Compound; Symmetry; Functional; Result; experimental value
BaCuSeF; P4/nmm, no. 129; revPBE; "a 4.301 Å; lattice parameter c 9.338 Å"; a = 4.239, c = 9.122 Å
perovskite PrScO3; -; revTPSS; "a 5.808 Å; b 8.055 Å; lattice parameter c 5.615 Å"; a = 5.78, b = 8.024, c = 5.607 Å (orthorhombic perovskite, Pnma setting, powder X-ray diffraction, on the paper's own axes)